crystal	space group	case	method	remark	ΔEf [eV atom⁻¹]	experiment
intermetallic PtPdHgIn	Pmmm	-	optPBE-vdW	-	-0.21	-
intermetallic HfPd₆Al	Amm2	-	r2SCAN+SOC	doubtful: it includes the strain energy of another functional's geometry	-0.76	-
titanium ruthenium nickel antimonide Ti₂RuNiSb₂	I-42d	-	BLYP	doubtful: it includes the strain energy of another functional's geometry	-0.45	-
KAuS2	Cmcm	-	HSE06	-	-0.60	-
Sr3Hg2P4	C2/m	-	PBEsol	-	-0.75	-
intermetallic TaNb₂Mo₃	I4/mmm	I4/mmm-type order, 67% pairs of dissimilar atoms	PBEsol	-	-0.15	-
vanadium tungsten selenide VW₂Se₆	P-31m	-	r2SCAN	doubtful: it includes the strain energy of another functional's geometry	-0.49	-
zinc-blende TaC	-	-	RPA@r2SCAN	-	-0.10	TaC (Fm-3m): formation enthalpy -144.1 kJ/mol (298 K)
WSn2PtS8	P2/m	-	vdW-DF2	doubtful: it includes the strain energy of another functional's geometry	-0.37	-
HNiTe₂	Pmn2₁	-	rev-vdW-DF2	-	0.00	-
lead mercury selenide Pb₅HgSe₆	C2/m	-	r2SCAN	-	-0.57	-
ZrCoCu4	F-43m	-	HSE06	doubtful	-0.13	-
Nb4P5	I4/m	-	r2SCAN	-	-0.70	-
AlGa₂AsSe₃	Cm	-	HSE06	-	-0.72	-
NbAg₂CuS₃Te	Cm	Cm-type order, 50% pairs of dissimilar atoms	WC	doubtful: it includes the strain energy of another functional's geometry	-0.41	-
C₁₈H₁₀Cl₂N₂O₄	P2₁/c	-	optB86b-vdW	doubtful: it includes the strain energy of another functional's geometry	-0.20	-
intermetallic NbIr₃	P6₃/mmc	-	rVV10	-	-0.59	-
CuAsSe4	C2/m	-	r2SCAN+D4	doubtful: it includes the strain energy of another functional's geometry	0.02	-
strontium osmium zinc oxide Sr₂OsZnO₆	C2/m	-	PBEsol	-	-2.00	-
tantalum telluride TaTe₂	Pa-3	-	OFR2	doubtful: it includes the strain energy of another functional's geometry	0.01	-
niobium vanadium carbide Nb₄VC₄	I4/m	-	r2SCAN	-	-0.70	-
zirconium cadmium carbide Zr₂CdC	P6₃/mmc	-	PET-OMat-S (machine-learned potential)	-	-0.60	-
barium indium oxide BaIn₂O₄	R-3m	-	rev-vdW-DF2	-	-1.98	-
SnPSe	Immm	-	PBEsol	-	0.03	-
strontium oxide SrO	P6₃/mmc	-	AM05	-	-2.65	SrO (Fm-3m): formation enthalpy -592 kJ/mol (298 K, Kubaschewski thermochemical tables)
intermetallic MnAu₂In	Pmmm	-	SevenNet-0 (machine-learned potential)	-	-0.09	-
Pb2NiO3F	P4/nmm	-	HSE06	-	-1.22	-
Co3Pt2PdNi2	Pmmm	-	r2SCAN-L	doubtful: it includes the strain energy of another functional's geometry	-0.02	-
ordered Zr₀.₇₅Ti₀.₂₅S₂	P-43m	-	WC	doubtful: it includes the strain energy of another functional's geometry	-1.36	-
intermetallic BaPtSn	P2₁3	-	LDA	doubtful: it includes the strain energy of another functional's geometry	-0.82	-
indium magnesium sulfide In₄MgS₃	P2/c	-	r2SCAN	-	-0.40	-
Cd₂HgS₂Se	P3m1	-	LDA	-	-0.51	-